- cubic Hf3Al (Pm-3n): r2SCAN+SOC cell volume per atom 20.4 Å³/atom
- cubic WIrNi4 (F-43m), (001) biaxial strain, ε = -1%: DFT (r2SCAN) cell volume per atom 11.5 Å³/atom
- hexagonal La3CuZrS7 (P6_3), (10-10) biaxial strain, ε = -2.4%: hybrid DFT (HSE06) cell volume per atom 23.4 Å³/atom
- orthorhombic Pd4NiAuSn2 (Pmmm): hybrid DFT (HSE06) cell volume per atom 15.8 Å³/atom
- tetragonal calcium titanate (P4/mbm): DFT (LDA) cell volume per atom 10.8 Å³/atom; vs expt.: CaTiO3 (Pnma): volume = 11.17 Å³/atom (298 K, diffraction)
- trigonal antimony trichloride (P-31m): DFT (LDA) cell volume per atom 27.2 Å³/atom
- rhombohedral Ag3AsSe3 (R3c), (0001) biaxial strain, ε = -1.5%: PET-MAD-S 1.6 (machine-learned potential) cell volume per atom 23.9 Å³/atom; vs expt.: unstrained Ag3AsSe3 (R3c): volume = 23.06 Å³/atom (diffraction)
- hexagonal niobium monosulfide (P-6m2), under uniaxial strain of +1.5% in the [1-100] direction: r2SCAN+D3(BJ) cell volume per atom 15.5 Å³/atom; vs expt.: unstrained NbS (P-6m2): volume = 15.55 Å³/atom (diffraction)